Computed values

| crystal | symmetry | theory | V/N [Å³ per atom] | expt. |
|---|---|---|---|---|
| ScCo4Ge6 (scandium cobalt germanide) | I-42m, tetragonal | DFT-r2SCAN | 15 | - |
| Ac2GaAlO6 (actinium gallium aluminum oxide) | Fm-3m, cubic | DFT-r2SCAN | 12 | - |
| Ti3Pd4In | Pmma | DFT-r2SCAN | 16 | - |
| K2ZnS2 (potassium zinc sulfide) | Ibam, orthorhombic | r2SCAN+rVV10 | 26 | - |
| Li3AgPu2Se6 | C2/m | DFT-r2SCAN | 23 | - |
| CaGeSe2 | P4/mmm, tetragonal | DFT-r2SCAN | 24 | - |
| C10H8N2Se | P-1, triclinic | r2SCAN+rVV10 | 10 | volume 11.11 Å³/atom (291 K, diffraction) |
| Hf-Fe-Rh-Ga compound HfFeRhGa | F-43m, cubic | DFT-r2SCAN | 14 | - |
| Sr-Pt-Zn-In compound Sr2Pt4ZnIn3 | P-4m2, tetragonal | DFT-r2SCAN | 23 | - |
| TaVSb4 | Cm | DFT-r2SCAN | 22 | - |
| Ni7AsP2 | I4/mmm, tetragonal | DFT-r2SCAN | 11 | - |
| CaMg2Al2 | I4/mmm | DFT-r2SCAN | 24 | - |
| Rb3Pb2CoF9 | P-3m1 | r2SCAN+U | 19 | - |
| Ba4LuRe2O12 | R-3m | DFT-r2SCAN | 14 | - |
| PbSn3S4 | Pm | r2SCAN+rVV10 | 25 | - |
| C12H12N6O4 | P-1, triclinic | r2SCAN+rVV10 | 10 | volume 10.56 Å³/atom (293 K, diffraction) |